Computed values

Q: What does v2-sregTM give for V2CSb [P63/mmc] (biaxially strained by +3% in the (0001) plane)?
A: The theoretical band gap is 0.00 eV.

Q: What does DFT-r2SCAN give for ScNi4As2 [P42/mnm]?
A: The volume is 13.2 Å³ per atom.

Task: estimate the r²SCAN+D3(BJ) result for C5H4N2O3S2 [P-1] (-3.6% (001) biaxial strain, out-of-plane dimension fixed).
Answer: electron effective mass 2.09 electron masses

Task: estimate the DFT-PBEsol result for NaAg2AlF6 [Fm-3m] (at 6 GPa).
Answer: volume 11.6 Å³ per atom

Task: estimate the GW (G0W0@PBE) result for Mg7S2Te5 [R3m].
Answer: theoretical smallest direct gap 2.873 eV

Task: estimate the DFT-PBEsol result for Ca2TeF2 [P-3m1] (biaxially strained by -0.5% in the (11-20) plane).
Answer: energy relative to the unstrained cell 0.327 meV/atom and mean in-plane stress, positive in tension -0.520 GPa

Q: What does DFT-r2SCAN give for Mn5Ge3 [I4/mcm]?
A: The volume is 14.1 Å³ per atom.

Task: estimate the PET-OMAD-S+D3(BJ) (machine-learned potential) result for carbon dioxide [R-3c] (at 4 GPa).
Answer: volume 11.3 Å³ per atom
Experiment gives CO2 (Pa-3) at ambient pressure a volume of 14.82 Å³/atom (150 K, diffraction).

Task: estimate the PET-OMAD-S (machine-learned potential) result for Sn3SeTe2 [P-3m1] (remark: without LO-TO splitting).
Answer: highest zone-center phonon 136 cm⁻¹

Q: What does DFT-r2SCAN give for WCrO6 [P4/nmm] (at 5 GPa)?
A: The density of states within about 0.4 eV of the Fermi level is 0.115 states/eV per atom.

Q: What does MACE-MPA-0 (machine-learned potential) give for TlPtF3 [Pm-3m]?
A: The lowest optical phonon at the zone centre (negative if imaginary) is 38.55 cm⁻¹.

Task: estimate the vdW-DF result for HfZn3AlGa2 [C2/m] (C2/m chemical order, 33% hetero-pairs) (remark: doubtful: it includes the strain energy of another functional's geometry).
Answer: energy relative to the C2/m order with 67% unlike pairs 0.311 meV/atom